At the r²SCAN level, epsilon-In2S3 (uniaxial strain ∥ [11-20]: +1%) shows a theoretical band gap of 0.97 eV. In the lab, unstrained In2S3 (I41/amd) shows a band gap of 2.12 eV (powder, optical characterisation). At the HSE06 level, rhombohedral Mo3Se8Zr (space group R-3m, no. 166) shows a theoretical band gap of 0.00 eV. At the HSE06 level, monoclinic Co6NiPt (space group C2/m, no. 12) (uniaxial strain ∥ [100]: -2.4%) shows a theoretical band gap of 0.00 eV. According to QSGW, cubic BaKP (space group F-43m, no. 216) ((110)-plane biaxial strain: +2.4%) has a theoretical band gap of 2.19 eV. According to HSE06, monoclinic Ba2Bi2O7 (space group C2/m, no. 12) has a theoretical band gap of 2.65 eV. According to evGW0@r2SCAN, triclinic C16H2Br2F10N4 (space group P-1, no. 2) has a theoretical band gap of 4.87 eV. At the HSE06 level, CsPbBr3 (space group P4/mbm) (-2% uniaxial strain along [001]) shows a theoretical band gap of 2.52 eV. At the HSE06 level, cubic Ag3Pt (space group Pm-3m, no. 221) (external pressure of 12 GPa) shows a theoretical band gap of 0.00 eV.